crystal	symmetry	case	functional	remark	result	lab value
Sn3GeSSe7	-	sheet	DFT (PBEsol)	doubtful	E_vac − E_VBM 5.90 eV	-
MoAs	I41md, no. 109	on the lattice of NbAs	DFT (PBEsol)	-	nearest-neighbor distance averaged over all atoms 2.606 Å; average nearest-neighbor distance at the 6-coordinate Mo site 2.607 Å	-
ordered Nb0.25Ta0.75Si	Pmmm, no. 47	at 10 GPa	PET-OMAD-S (machine-learned potential)	-	volume per atom 14.6 Å3/atom	-
t-HfO2	-	-	DFT (PBE)	doubtful: it includes the strain energy of another functional's geometry	E − E(Pca21) 27.79 meV per atom	-
ZrSSe	P3m1, no. 156	-	DFT-LDA	-	direction-averaged hole mass mh (harmonic mean) 0.351 m₀; modulus of rigidity (Hill average) 30.59 GPa; E_VRH 74.36 GPa; elastic stiffness constant C11 136.0 GPa; elastic stiffness constant C12 29.01 GPa	-
ScGaP2O8	P-4	-	DFT (PBE)	doubtful	direction-averaged hole mass mh (harmonic mean) 5.715 m₀	-
Ni2Ge	P63/mmc, no. 194	at 3 GPa	DFT (PBEsol)	-	a-axis lattice constant 3.958 Å; lattice parameter c 4.983 Å; mass density 9.337 g/cm3; nearest-neighbor distance averaged over all atoms 2.354 Å; min. Ge–1NN distance 2.285 Å; maximum distance from Ge to its first-shell neighbors 2.602 Å	Ni2Ge (NiAs type, P63/mmc) at ambient pressure: a = 3.95, c = 5.04 Å
InGaSe3	R32, no. 155	on the lattice of InGaS3	MACE-MPA-0 (machine-learned potential)	-	bulk modulus B 133 GPa	-
Heusler Ni2CuSn	-	-	DFT (PBE)	-	volume per atom 13.5 Å3/atom	volume = 13.05 Å³/atom (diffraction)
ordered W0.5Mo0.5O3	Fm-3m, no. 225	+3% biaxial strain in the (001) plane, other dimensions held	DFT (PBEsol)	-	strain energy per atom 39.58 meV per atom; direction-averaged in-plane stress σip (positive for tension) 15.38 GPa	-
HfGeN2	C2/m, no. 12	-	PET-MAD-S 1.6 (machine-learned potential)	without LO-TO splitting	ω_max(Γ) 822 1/cm	-
Mo2Co2NiSi4	P3m1, no. 156	+1.5% biaxial strain in the (0001) plane	DFT (PBEsol)	-	a-axis lattice constant 3.802 Å; lattice parameter c 9.817 Å; mass density 6.496 g/cm3; nearest-neighbor distance averaged over all atoms 2.322 Å; min. Si–1NN distance 2.273 Å; maximum distance from Si to its first-shell neighbors 2.774 Å	-
rhombohedral KNbO3	-	-1% uniaxial strain along [0001]	DFT (PBE)	-	lowest zone-centre optic mode frequency (negative when imaginary) 172.8 1/cm; average ε∞ 5.191	unstrained KNbO3 (Amm2): electronic permittivity = 4.69
B1 ScSe	-	-	DFT (PBE)	-	DOS near EF (about ±0.2 eV) 0.640 states/eV per atom; ⟨vF⟩ 6.270 10⁵ m/s	-
ordered In0.625Ga0.375Te	C2, no. 5	+2.25% shear strain between [100] and [010]	hybrid DFT (HSE06)	-	computed direct band gap 0.901 eV	-
SnO2	P6222	-	HSE06@PBE	-	computed bandgap energy 3.67 eV	SnO2 (P42/mnm): band gap = 3.5 eV (approximate)